Calculated properties

compound & symmetry & system & method & remark & result & lab value \\
\hline
2H-tungsten diselenide & - & neutral native Se interstitial, +2.4% biaxial strain in the (0001) plane, 24-atom supercell & PBE0 & doubtful: the k-mesh, or the interpolation on it, may be too coarse & computed max. energy gap near EF 0.849 eV; computed gap between the highest occupied and lowest unoccupied levels 0.849 eV; cell spin magnetic moment 0.000 Bohr magnetons; highest spin magnetic moment among all atomic sites 0.000 Bohr magnetons & undoped WSe2 (P63/mmc): band gap = 1.25 eV (an indirect gap, at an unstated temperature) \\
WSeTe & P6_3mc, No. 186 & - & PBE+D3(BJ) & - & average volume per atom 21.9 Å3/atom & - \\
(10-10) Pb2SnSeTe2 surface & P-3m1, No. 164 & 15.7 Å thick film & optB88-vdW & - & electron affinity 4.17 eV & - \\
InBNP & P3m1 & - & PET-MAD-S 1.6 (machine-learned potential) & - & average volume per atom 13.9 Å3/atom & - \\
beta-PbO & Pbcm & In substituting for Pb, 1 in 16 & r²SCAN+rVV10 & - & cell spin magnetic moment 1 Bohr magnetons; highest spin magnetic moment among all atomic sites 0.085 Bohr magnetons & - \\
Zr2TiPdSi4 & Pm, No. 6 & - & PET-OMAD-S (machine-learned potential) & - & isotropic shear modulus μ (Hill approximation) 61.31 GPa; Hill-averaged Young's modulus 159.9 GPa; ν (Hill average) 0.304 & - \\
HgZnS2 & P3m1 & (11-20) surface, 5.9 Å film & DFT (PBEsol) & - & surface energy σ 0.29 J m⁻² & - \\
BiSb3S2Te4 & Cm & - & PBE+D3(BJ) & - & unit-cell edge length a 7.234 Å; unit-cell parameter b 4.180 Å; unit cell dimension c 19.38 Å & - \\
orthorhombic tridymite (silica) & C222_1, No. 20 & (110) face, 4.4 Å thick film & HSE06@PBE & - & electron affinity 2.50 eV & SiO2 (amorphous): electron affinity = 0.9 eV (300 K, approximate) \\
Ni (nickel) & - & - & DFT (LDA) & - & magnetic moment 0.62 μB/atom & saturation moment per atom = 0.6 μB (bulk value) \\
Zn2SnSiO6 & R-3, No. 148 & - & DFT (PBEsol) & - & CBM effective mass 0.25 m₀ & - \\
Ga2AlInAsSb3 & Cm, No. 8 & - & DFT (PBEsol) & - & bulk modulus B 52 GPa & - \\
Nb2CAs MAX phase & - & neutral interstitial H, 32-atom supercell, elemental reference states & AM05 & doubtful: it includes the strain energy of another functional's geometry & formation energy 1.15 eV & - \\
Na4B2O5 & C2/c, No. 15 & - & PBE+D3(BJ) & doubtful: it includes the strain energy of another functional's geometry & formation energy from the elements -2.15 eV atom⁻¹ & - \\
LaAu2Si2 & I4/mmm & (100) surface, 8.8 Å film & DFT (PBE) & - & mean nearest-neighbour distance 2.630 Å; vertical distance between the film's topmost and bottommost nuclei 6.729 Å; shortest interatomic distance d_min 2.386 Å & - \\
NbCoPb & F-43m, No. 216 & - & DFT (PBE) & - & computed direct band gap 1.285 eV & - \\
CsCrAsPTe7 & P1, No. 1 & - & DFT (PBE) & doubtful: the gap is so narrow that the bands may be inverted & CBM effective mass 0.35 m₀ & - \\
famatinite-type Cu3AsSe4 & - & Ge atom occupying an As lattice site, on 1 of 4 sublattice sites & DFT (PBEsol) & - & substitutional energy -0.93 eV & - \\
KLiNb2O6 & P1, No. 1 & - & LAK & - & computed max. energy gap near EF 4.521 eV; computed gap between the highest occupied and lowest unoccupied levels 4.521 eV & - \\
CdSb (cadmium antimonide) & Pbca, No. 61 & - & MACE-MPA-0+D3(BJ) (machine-learned potential) & - & average volume per atom 28.8 Å3/atom & volume = 28.46 Å³/atom (diffraction) \\
NbIrGe & Pnma, No. 62 & - & DFT (PBE) & - & average volume per atom 15.9 Å3/atom & volume = 15.52 Å³/atom (diffraction) \\
Sn2S3Se & P3m1 & neutral S vacancy (site 1 of 3), 24-atom cell, from the pure elements & PET-MAD-S 1.6+D3(BJ) (machine-learned potential) & - & formation energy 2.17 eV & - \\
Hg2PBr & R3m, No. 160 & isolated sheet, 2-layer stack & PBE+D4 & doubtful & work function φ 3.79 eV & - \\
Bi2InSbTe6 & - & neutral missing Te atom (next to 3 Bi, 1 In and 2 Sb) in a sheet, 20-atom supercell, elemental reference states & PBE+D3 & doubtful: it includes the strain energy of another functional's geometry & formation energy 1.72 eV & - \\
Mg4ZrGeO8 & I-4, No. 82 & - & DFT (r2SCAN) & - & average volume per atom 12.9 Å3/atom & - \\
(010) Fe3Ni surface & Cmmm, No. 65 & 7.8 Å thick film & DFT (PBEsol) & - & highest spin magnetic moment among all atomic sites 2.792 Bohr magnetons & - \\
KNa5Sb2O8 & P2, No. 3 & - & DFT (PBE) & doubtful: it includes the strain energy of another functional's geometry & E_mix (ref. K3SbO4 and Na3SbO4, both P2/c) 0.529 meV atom⁻¹ & - \\
MgCdGa4O8 & F-43m, No. 216 & neutral missing O atom (next to 1 Cd and 3 Ga), cell size N_atoms = 28 & HSE06@PBE & - & computed max. energy gap near EF 1.660 eV; computed gap between the highest occupied and lowest unoccupied levels 1.660 eV & - \\
(001) tetragonal barium peroxide surface & I4/mmm, No. 139 & 6.9 Å thick film & DFT (r2SCAN) & - & mean nearest-neighbour distance 1.874 Å; vertical distance between the film's topmost and bottommost nuclei 4.902 Å; shortest interatomic distance d_min 1.490 Å & - \\
GeCr2SiSe6 & - & isolated sheet & DFT (PBE) & - & unit-cell edge length a 6.320 Å; thickness between the outermost atoms 3.252 Å & - \\
TiNiSi2 & P4/mmm, No. 123 & Zr atom occupying a Ti lattice site, 12.5% Zr-doped & DFT (PBEsol) & - & unit-cell edge length a 3.788 Å; unit cell dimension c 3.533 Å; mean distance between the dopant and its 12 nearest neighbours 2.711 Å; change in average atomic volume 1.977 % & - \\
ordered NiGe0.25Si0.75 & R3, No. 146 & Fe atom occupying a Ni lattice site (next to 1 Ge, 6 Ni and 6 Si), 25% Fe-doped & MS2 & - & density of states within about 0.4 eV of the Fermi energy 0.366 states/eV per atom & - \\